First-principles data

## BeMn₂O₈ [P3̄m1, trigonal]
rVV10 results
lowest optical phonon at the zone centre (negative if imaginary): -67.05 cm⁻¹

## K₂TlTaSe₄ [I4̄2m, tetragonal]
r²SCAN+D3(BJ)-ATM results
volume: 31 Å³ per atom

## K₂Te₅ [C2/m, monoclinic]
r²SCAN+SOC results
remark: doubtful: it includes the strain energy of another functional's geometry
formation energy: -0.6 eV per atom

## CsNaMg2SbAs [Imm2]
PBEsol results
volume: 31 Å³ per atom

## Sr₂CaAu₃Si₆ [C2/m, monoclinic]
PBEsol results
lowest optical phonon at the zone centre (negative if imaginary): 50.86 cm⁻¹

## AsSCl [P3m1]
rev-vdW-DF2 results
remark: without LO-TO splitting
highest zone-center phonon: 339 cm⁻¹

## HfIrPdIn [F4̄3m, cubic]
r2SCAN results
volume: 17 Å³ per atom

## rhombohedral Ba₂BiSbO₆
HSE06 results
highest zone-centre vibration of the computed cell: 700.8 cm⁻¹

## MnPdCuGe₂ [I4̄m2, tetragonal]
N12 results
density of states within about 0.2 eV of the Fermi level: 0.411 states/eV per atom
spin polarisation near the Fermi level: -8.64 %
largest spin moment on one atom: 3.378 μB

## NbRu₂ [Immm, orthorhombic]
PBEsol results
lowest optical phonon at the zone centre (negative if imaginary): 107.7 cm⁻¹

## Ag₃TaTe₄ [P4̄3m, cubic]
LDA results
calculated smallest direct gap: 1.609 eV

## SnSeS [P2/m, monoclinic]
rVV10 results
highest zone-centre vibration of the computed cell: 285.8 cm⁻¹
energy of mixing from SnSe2 and SnS2 in the R-3m structure: 6.455 meV/atom

## Pr2Zr2O5S2 [I4/mmm]
r2SCAN results
largest spin moment on one atom: 1.857 μB

## ScTaO₄ [C2/c, monoclinic], biaxially strained by -3.6% in the (001) plane
M08-SO results
calculated smallest direct gap: 8.678 eV

## CuV₂O₆ [P1̄, triclinic]
r2SCAN results
lowest optical phonon at the zone centre (negative if imaginary): 103.9 cm⁻¹

## scheelite-type ScVO4 [I41/a], -2% biaxial strain in the (110) plane
HSE06 results
calculated smallest direct gap: 3.671 eV
measured: unstrained ScVO4 (I41/amd): optical gap 3.49 eV (77 K, lowest band of the luminescence excitation spectrum)

## Nb₂Si [I4/mcm, tetragonal]
r2SCAN results
elastic constant C33: 295.4 GPa
elastic constant C44: 123.8 GPa
Poisson's ratio (Hill average): 0.281
longitudinal speed of sound in a polycrystal: 6.829 km/s
transverse speed of sound in a polycrystal: 3.772 km/s
elastic Debye temperature: 493.9 K

## Zr₄TiIn [P4/mmm, tetragonal]
OFR2 results
density of states within about 0.2 eV of the Fermi level: 1.187 states/eV per atom

## MnPd₂PtO₆ [Cmmm, orthorhombic], biaxially strained by -0.75% in the (001) plane
WC results
magnetic moment: 0.4 μB per atom

## SrCaCu₂As₂ [P3̄m1, trigonal]
HSE06 results
volume: 21 Å³ per atom

## TaZr₂CN₂ [Imm2, orthorhombic]
r²SCAN+rVV10 results
formation energy: -1.5 eV per atom

## CaYPt₂ [P4/mmm, tetragonal]
HSEsol+SOC results
calculated band gap: 0.0 eV

## Al₂CS [P4̄m2, tetragonal]
PBEsol results
elastic constant C13: 82.44 GPa
elastic constant C33: 188.6 GPa
elastic constant C44: 82.59 GPa
Poisson's ratio (Hill average): 0.262
longitudinal speed of sound in a polycrystal: 8.781 km/s
transverse speed of sound in a polycrystal: 4.984 km/s

## Mg₆NPSb₂ [Fm3̄m, cubic]
WC results
electron effective mass: 0.18 electron masses